Compound  Space group  Case  Functional  Remark  Result  experiment
tetragonal Al1 Ba2 In1 O5  P4/ncc, tetragonal  -  HSE06  -  computed E_g^dir 2.92 eV; mass per unit volume 5.32 g cm⁻³; ΔE vs. competing phases 236 meV/atom  -
(001)-oriented orthorhombic C3 Ta2 W1 surface  Pnma, orthorhombic  -  r²SCAN  -  surface energy γ 2.81 J m-2  -
Ba2NdN2  R-3m  -  r²SCAN+rVV10  4f moments left out  net magnetic moment μ 0.00 Bohr magnetons per atom  -
trigonal Bi2 Si1 Sr1 Th2  P-3m1, trigonal  -  r²SCAN+rVV10  -  atomic volume 33.1 Å3/atom  -
(110)-oriented tetragonal N6 Ru1 W5 surface  I4/mmm, tetragonal  -  PET-MAD  -  MLIP molecular adsorption energy of CH4 (MLIP-relaxed structures) -0.33 eV  -
anti-CdI2-type tantalum hemicarbide  -  single copper impurity atom  r²SCAN  -  solution energy of Cu relative to its pure element 2.76 eV; dissolution energy of copper at saturation 2.76 eV; Cu impurity relaxation volume Ω_rel -2.5 Å3; solution enthalpy difference (at saturation minus from the element) 0.00 eV  -
tetragonal In1 K1 Se2  I4/mcm, tetragonal  -  r²SCAN+rVV10  -  atomic volume 27.9 Å3/atom  In1 K1 Se2 (C2/c): volume = 31.17 Å³/atom (diffraction)
monoclinic Mn1 O4 Ti1  P2/c, monoclinic  -  r²SCAN+U  -  net magnetic moment μ 0.00 Bohr magnetons per atom  -
tetragonal Co4 Ga1 Ge3 Mg3 Sn1  P4/nmm, tetragonal  -  r²SCAN  -  net magnetic moment μ 0.00 Bohr magnetons per atom  -
tetragonal Ag1 Al4 Ga7 Ti4  P-42m, tetragonal  -  r²SCAN  -  E_f -0.37 eV per atom  -
triclinic Cu9 O10  P-1, triclinic  -  r²SCAN+U+rVV10  -  atomic volume 10.1 Å3/atom  -
Cu2Mn3O8  C2/m  -  r²SCAN+U  -  shear elastic modulus 75 GPa; elastic modulus 195 GPa  -
hexagonal Ac3 Cu1 Se7 Si1  P6_3, hexagonal  -  r²SCAN+rVV10  -  mass per unit volume 6.74 g cm⁻³; ΔE vs. competing phases -54 meV/atom; cohesion energy 5.01 eV per atom  -
HoAgO2  P63/mmc  -  r²SCAN  4f levels left out  computed band-gap energy 2.77 eV  -
(100)-oriented tetragonal Na6 S8 Si1 W1 surface  I-4, tetragonal  -  r²SCAN  -  surface energy γ 0.29 J m-2  -
cubic Ag1 As1 S3 Sr1  P2_13, cubic  -  r²SCAN  -  shear elastic modulus 8 GPa; elastic modulus 22 GPa  -
Ba4Zn3Si20  Pm-3n  (111) surface  r²SCAN  -  surface energy γ 0.87 J m-2  -
rhombohedral B2 Nd1 O6 Sc1  R-3, rhombohedral  -  r²SCAN  -  shear elastic modulus 59 GPa; elastic modulus 156 GPa  -
cubic Bi1 In3 O6  Ia-3, cubic  carriers: electrons  HSE06  -  effective mass m* of electrons along the axis of smallest mass from the HSE06 hybrid functional 1.11 m_e; maximum eigenvalue of the electron effective mass tensor at the HSE06 level 1.11 m_e; assured electron DOS mass m_de calculated with the HSE06 hybrid functional 1.07 m_e; N_v*K* (electrons, HSE06) 1; assured electron complexity factor (HSE06) 1; smallest HSE06 direct gap between the first and second conduction bands near the band edge 0.78 eV  -
trigonal C2 W3  P31m, trigonal  -  r²SCAN  -  mass per unit volume 16.32 g cm⁻³; ΔE vs. competing phases 177 meV/atom; cohesion energy 7.79 eV per atom; total density of states (TDOS) at E_F 0.35 per eV per atom  -
tetragonal O6 Sc2 Sr4 Te1  I4/mmm, tetragonal  -  HSE06  -  computed E_g^dir 3.26 eV; computed energy gap including spin-orbit interaction 2.98 eV  -
monoclinic C2 Gd1 O4 Ti4  P2/m, monoclinic  -  r²SCAN  the magnetic order is undecided  maximum atomic magnetic moment μ_max 6.84 μB; μ_0M_s 0.64 T; modulus of the electron spin polarization P(E_F) 1 %; energetic preference for ferromagnetism over the lowest-lying alternative ordering 0.0 meV per magnetic atom  -
(100)-oriented double perovskite Ba2CaTeO6 surface  -  -  r²SCAN  -  surface energy γ 1.16 J m-2  -
trigonal Be16 Mg7 N15  P-31m, trigonal  -  r²SCAN  -  net magnetic moment μ 0.00 Bohr magnetons per atom  -
orthorhombic Hf1 O4 Sn1  P2_12_12, orthorhombic  interstitial H atom (H_i)  the study of a defect in DD-RSH-CAM (with r²SCAN+rVV10's lattice and size correction)  -  interstitial H donor level below the CBM (DD-RSH-CAM) 0.39 eV; E_A − E_VBM of the defect (DD-RSH-CAM) 5.80 eV; DD-RSH-CAM depth of the defect's deepest level from the nearer band edge 0.39 eV; H⁺ interstitial formation energy for E_F at the top of the valence band (DD-RSH-CAM, chemical potential set by H2 gas) -3.41 eV  -
(0001)-oriented hexagonal Mg2 Pt1 Si1 surface  P6_3/mmc, hexagonal  -  r²SCAN  -  work function φ 2.08 eV  -
monoclinic Hf5 O19 W3  C2, monoclinic  -  r²SCAN  -  mass per unit volume 8.94 g cm⁻³; ΔE vs. competing phases 36 meV/atom; cohesion energy 7.17 eV per atom  -
KInO2  P63/mmc  -  r²SCAN  -  mass per unit volume 5.34 g cm⁻³; ΔE vs. competing phases -116 meV/atom; cohesion energy 4.05 eV per atom  -
monoclinic Al13 Ge2 Zr5  C2/m, monoclinic  -  r²SCAN  -  atomic volume 17.4 Å3/atom  -
(201)-oriented pyrite-type SnN2 surface  -  -  r²SCAN+rVV10  -  surface energy γ 2.17 J m-2  -
AlB2-type HfB2  P6/mmm  -  r²SCAN  -  mass per unit volume 11.21 g cm⁻³; ΔE vs. competing phases -271 meV/atom; cohesion energy 7.32 eV per atom; total density of states (TDOS) at E_F 0.09 per eV per atom  density = 11.19 g/cm³ (hexagonal, theoretical density), cohesive energy = 494 kcal/mol, or 7.14 eV per atom (derived from the formation enthalpy)
Ba3W2O9  R-3c  -  r²SCAN+rVV10  -  K_0 85 GPa  -